DFT results

We ran WC on CdGa2GeN4 (I-4) (-1.5% biaxial strain in the (001) plane) and found that its electron effective mass m* is 0.13 m0.

We ran PBE+D3(BJ) on ZnO (zinc(II) oxide) (P6422, no. 181) and found that its volume is 10.9 Å3/atom. As measured, ZnO (P63mc) has a volume of 11.80 Å³/atom (diffraction).

We ran LDA on Ir2NiCuAl4 (Cmmm, no. 65) and found that its volume is 12.5 Å3/atom.

We ran PBEsol on a two-dimensional crystal of WZrS3Se and found that its density of states N(E) averaged over approximately EF ± 0.2 eV is 0.510 states/eV per atom.

We ran PBE on Sr2LaRuO6 (R-3) (+3% biaxial strain in the (11-20) plane) and found that its volume is 15.6 Å3/atom.

When Cu4Al3 (C2/m, no. 12) (+2% isotropic strain within the (001) plane) is calculated with PBEsol, the volume is 12.9 Å3/atom.

We ran WC on Pb2ZrSnO6 (P4/mmm, no. 123) and found that its theoretical band gap Eg is 2.29 eV.

When Ta2NiS5 (tantalum nickel sulfide) (Cmcm, no. 63) (+0.5% isotropic strain within the (010) plane) is calculated with PBE+D3(BJ), the a is 3.382 Å, the b-axis lattice constant is 11.95 Å, the unit cell dimension c is 15.09 Å, the D_calc is 6.327 g/cm^3, the mean nearest-neighbor separation is 2.340 Å and the shortest bond length from S to its first coordination sphere is 2.210 Å. Experimentally, Ta2NiS5 (orthorhombic, Cmcm) has a = 3.415, b = 12.146, c = 15.097 Å (earlier experimental structure determination, on the paper's own axes).

We ran PET-OMat-S (machine-learned potential) on RhCo4Ni (Cm, no. 8) (+2% isotropic strain within the (001) plane) and found that its volume is 11.7 Å3/atom.

We ran RPBE on NbMoS4 (P-6m2, no. 187) (external pressure of 1.5 GPa) and found that its density of states N(E) averaged over approximately EF ± 0.2 eV is 0.428 states/eV per atom.

When Zn2Cd3Sn3O8 (P4mm, no. 99) (external pressure of 1 GPa) is calculated with PBE+D3(BJ), the ΔV/V0 is -3.937 %.

We ran PBEsol on ordered Cd0.4Zn0.6S (R3m, no. 160) (-2% isotropic strain within the (11-20) plane) and found that its theoretical minimum direct band gap is 1.372 eV.